r2SCAN+D3(BJ) predicts that Sr$_{4}$Bi$_{2}$PN (space group Amm2, no. 38) has a heat of formation of -0.9 eV per atom.

PBEsol gives Co$_{4}$NiSi$_{10}$ (space group I4/mmm, no. 139) ((110) biaxial strain, ε = -3%) a strain perpendicular to the (110) plane of 4.026 %.

PBE gives Y$_{3}$CdAlS$_{7}$ (space group P6$_{3}$, no. 173) (remark: doubtful) a hole effective mass m$_{h}$* harmonically averaged over directions of 0.899 m0.

SevenNet-l3i5 (machine-learned potential) predicts that La2LuScO6 (space group Cm) has a heat of formation of -3.5 eV per atom.

PBEsol gives KZnLaH$_{6}$ (space group P3m1, no. 156) (remark: doubtful) a c lattice constant of 4.189 angstrom.

LDA gives Ir$_{4}$CoCu$_{4}$Al$_{7}$ (space group Cmm2, no. 35) ((100) biaxial strain, ε = -2.25%) a computed VBM–CBM gap of 0.0 eV.

WC predicts that pyrophanite (MnTiO$_{3}$) (space group R-3, no. 148) (remark: not the ground state) has an electron effective mass m* of 1.93 m0.

PBEsol predicts that SiGe (space group P3m1, no. 156) has a bulk modulus B of 82 GPa.

PET-MAD-S 1.6 (machine-learned potential) gives Zr2CN (space group P4/mmm) (+0.75% uniaxial strain along [100]) an average volume per atom of 13 Å³ per atom.

PBE gives WMoO$_{6}$ (space group P4/mmm, no. 123) (pressurized to 5 GPa) (remark: doubtful) a density of states N(E) averaged over approximately E$_{F}$ ± 0.2 eV of 0.061 states/eV per atom.

PBE predicts that Ga$_{3}$AlP$_{2}$As$_{2}$ (space group Cm, no. 8) (under uniaxial strain of -0.75% in the [001] direction) (remark: doubtful) has a direction-averaged optical dielectric constant of 11.27 and a static refractive index n(0) averaged over directions of 3.357.

SevenNet-l3i5 (machine-learned potential) gives In2GaAl3As6 (space group Cm) (+1% biaxial strain in the (010) plane) a strain energy of 1.738 meV atom⁻¹ and a half-trace of the in-plane stress tensor (compression negative) of 1.083 GPa.

MACE-MPA-0 (machine-learned potential) gives MnFe$_{4}$Ni$_{11}$ (space group Cm, no. 8) ((010) biaxial strain, ε = +2.4%) an average volume per atom of 11 Å³ per atom.

PBEsol gives Li$_{2}$FeNi$_{3}$O$_{8}$ (space group R-3m, no. 166) (under uniaxial strain of +3% in the [0001] direction) (remark: doubtful) an average transverse strain of -0.812 %.

As measured, V2O5 (P21/m) has a = 7.114 Å (beta, monoclinic high-pressure polymorph, powder, crystal structure data from earlier work, on the paper's own axes). As measured, V2O5 (Pmmn) has a density of 3.357 g/cm³. PBE+D3(BJ) predicts that beta-V2O5 (space group P21/m) has an a of 6.316 angstrom, a unit-cell edge length b of 3.547 angstrom, a c lattice constant of 7.270 angstrom, a crystal density of 3.708 g/cm^3, a ⟨d$_{NN}$⟩ of 1.699 angstrom and an angle between the a and c axes of the conventional cell of 90.03 degrees.

HSE06@PBE predicts that Si$_{2}$GeO$_{6}$ (space group C2, no. 5) (under uniaxial strain of -0.5% in the [010] direction) has a computed smallest direct gap of 6.774 eV.

PET-OMAD-S (machine-learned potential) predicts that Sr$_{2}$Pt$_{5}$Zn$_{5}$ (space group Amm2, no. 38) has an average volume per atom of 18 Å³ per atom.

optB88-vdW gives HfS$_{2}$ (space group P-3m1, no. 164) (fixed HfSe$_{2}$ cell) a computed smallest direct gap of 1.999 eV.

PBEsol gives Ru$_{2}$CoNiGe$_{4}$ (space group R-3m, no. 166) a density of states N(E) averaged over approximately E$_{F}$ ± 0.2 eV of 0.783 states/eV per atom.

r2SCAN+D3(BJ)-ATM predicts that YInAlGaO6 (space group R3) (+1% biaxial strain in the (0001) plane, other dimensions held) has an electron effective mass m* of 0.35 m0.

PET-OMat-S (machine-learned potential) predicts that TaNbO$_{5}$ (space group I4mm, no. 107) (pressurized to 8 GPa) has an average volume per atom of 18 Å³ per atom.

PBEsol gives ZrTiVSi3 (space group Amm2) a density of states N(E) averaged over approximately E$_{F}$ ± 0.2 eV of 0.474 states/eV per atom.

PBEsol predicts that V$_{3}$Cr$_{3}$Ga$_{2}$ (space group Pmm2, no. 25) has a density of states N(E) averaged over approximately E$_{F}$ ± 0.2 eV of 1.044 states/eV per atom.

LDA predicts that PtMn$_{3}$ (space group Pm-3m, no. 221) has a magnetization M of 0.3 Bohr magnetons per atom.

PBEsol gives RbCoF$_{3}$ (space group Pm-3m, no. 221) an average volume per atom of 14 Å³ per atom.

PW91 predicts that ZrW$_{2}$N$_{3}$ (space group I4/mmm, no. 139) (fixed ZrTi$_{2}$N$_{3}$ cell) has a density of states N(E) averaged over approximately E$_{F}$ ± 0.2 eV of 0.500 states/eV per atom.

MACE-MPA-0 (machine-learned potential) predicts that Ba3ZrTi2O9 (space group P4/mmm) (+1.5% shear strain between [110] and [001]) (remark: doubtful: the cells may differ in a second way, such as a distortion that only some of them made, so their differences needn't come from the stated change) has a strain energy of -11.01 meV atom⁻¹.

As measured, Fe (Im-3m) has a saturation moment per atom of 2.22 μB (magnetization). LDA gives alpha-Fe a magnetization M of 2.0 Bohr magnetons per atom.

PBEsol gives MgSc7 (space group P-6m2) (+1.2% biaxial strain in the (0001) plane) a density of states N(E) averaged over approximately E$_{F}$ ± 0.2 eV of 1.882 states/eV per atom.

r2SCAN predicts that K$_{2}$CuMnF$_{6}$ (space group P4mm, no. 99) has a magnetization M of 0.0 Bohr magnetons per atom.

Experiment gives unstrained AlSb (F-43m) a band gap of 1.58 eV (indirect). PBE gives wurtzite AlSb (sheared by +2.25% between the [11-20] and [0001] axes) a computed VBM–CBM gap of 1.0 eV.

LDA predicts that GaAlN2 (space group P4/mmm) (-0.8% biaxial strain in the (001) plane) has a strain energy of 1.683 meV atom⁻¹ and a half-trace of the in-plane stress tensor (compression negative) of -3.944 GPa.